DFT results

I1 O4 Rb1 (F-43m) by AM05 → calculated bandgap energy 1.98 eV
Al3 Au1 La1 (I4mm), in the LaCuAl3 lattice by revPBE → calculated bandgap energy 0.00 eV [observed: unstrained Al3 Au1 La1 (I4mm): band gap 0 eV (a metal, no gap)]